Calculated properties

Calculations on LiMgBi in No. 129 with PBE+D3(BJ) yield a V/N of 22.0 Å³ per atom.
With r2SCAN+rVV10, we obtain for Ba2CoWO6 in Fm-3m a spin polarization near the Fermi level of -100 % and a highest spin moment of any atom of 2.697 Bohr magnetons. When it is measured, the ordered moment is 2 μB (cubic double perovskite, rock-salt ordered, powder, for Co, 2 K, neutron diffraction).